PBEsol predicts that 4H-elemental silver (P6_3/mmc) has a volume of 16.7 Å³ per atom. Experimentally, it has a volume of 18.04 Å³/atom (diffraction).